First-principles data

CsSb (P21/c) | r2SCAN | volume: 48.0 Å³ per atom [measured: CsSb (P212121): volume = 46.16 Å³/atom (diffraction)]
B2 PdAl | r2SCAN | lattice constant a: 3.052 Å | density: 7.795 g/cm³ | mean distance to the nearest neighbour: 2.643 Å | shortest distance from Al to its first shell of neighbours: 2.643 Å | longest distance from Al to its first shell of neighbours: 2.643 Å [measured: a = 3.036 Å (CsCl type, high-temperature form), density = 7.812 g/cm³ (cubic, phase stable above 1128 K, X-ray)]